Simulation summary

PTaO4 (space group Cmmm) (uniaxial strain ε = +3% along [010]) was studied in PET-OMAD-S (machine-learned potential), where its lowest optical phonon at the zone centre (negative if imaginary) equals 174.2 cm⁻¹. nitratine (NaNO3) (space group R-3c) was studied in PET-MAD-S 1.6 (machine-learned potential), where its lowest optical phonon at the zone centre (negative if imaginary) equals 78.12 cm⁻¹. orthorhombic FeSe (space group Cmme) ((001)-plane biaxial strain: -0.75%) was studied in rVV10, where its volume equals 19.2 Å³/atom. When unstrained FeSe (P4/nmm) is measured, the volume is 19.66 Å³/atom (295 K, diffraction). Mg2Cd2Te3Se (space group C2) (-1.5% equibiaxial strain in (001), other strain components zero) was studied in DFT (PBEsol), where its mean electron mass equals 0.13 m_e. Within DFT (PBEsol), NaLi2H3 (space group P-3m1) (uniaxial strain ε = -2% along [11-20]) is found to have a lattice constant a of 3.020 Å, a lattice constant c of 7.438 Å, a density of 1.142 g/cm³, a mean distance to the nearest neighbour of 2.088 Å, a shortest distance from Li to its first shell of neighbours of 2.050 Å and a longest distance from Li to its first shell of neighbours of 2.095 Å. Within r²SCAN+rVV10, NiMo (space group P-6m2) is found to have a lowest optical phonon at the zone centre (negative if imaginary) of 154.5 cm⁻¹. Cd2ZnSeTe2 (space group P3m1) (+1.5% equibiaxial strain in (0001), other strain components zero) was studied in Stillinger-Weber (force field) (remark: without LO-TO splitting), where its top optical phonon equals 261 cm-1. Co2PtNiSi4 (space group Pm) ((001)-plane biaxial strain: -2%) was studied in DFT (PBEsol), where its volume equals 12.1 Å³/atom. Within PET-OMAD-S (machine-learned potential), PbHgSTe (space group Pmm2) is found to have a bulk modulus of 30 GPa. Within DFT (PBEsol), Cu2PbSnTe4 (space group I-4) (+2.4% equibiaxial strain in (100), other strain components zero) is found to have a density of states within about 0.2 eV of the Fermi level of 0.488 states/eV per atom, an energy relative to the unstrained cell of 9.578 meV/atom and a mean in-plane stress, positive in tension of 1.982 GPa. Within DFT (PBEsol), a 2D sheet of RbI (remark: without LO-TO splitting) is found to have a top optical phonon of 82 cm-1. La3Sc (space group Imm2) (uniaxial strain ε = +2.4% along [010]) was studied in SCAN, where its calculated band gap equals 0.00 eV. Within DFT (PBE), V2CN (space group P-3m1) (no spin) (remark: doubtful: it includes the strain energy of another functional's geometry) is found to have an energy relative to the ferromagnetic start of 4.77 meV per V atom. FeSi-type CoSi ((001)-plane biaxial strain: -1%) was studied in DFT (PBEsol), where its energy relative to the unstrained cell equals 3.111 meV/atom and its mean in-plane stress, positive in tension equals -4.654 GPa. ordered Ge0.5Si0.5O2 (space group Cmmm) (fixed HfSiO4 cell) was studied in HSE06@PBE, where its calculated band gap equals 3.06 eV. Cd2SSe (space group Cm) (+0.5% biaxial strain in the (100) plane) was studied in MACE-MPA-0+D3(BJ) (machine-learned potential), where its volume equals 27.1 Å³/atom.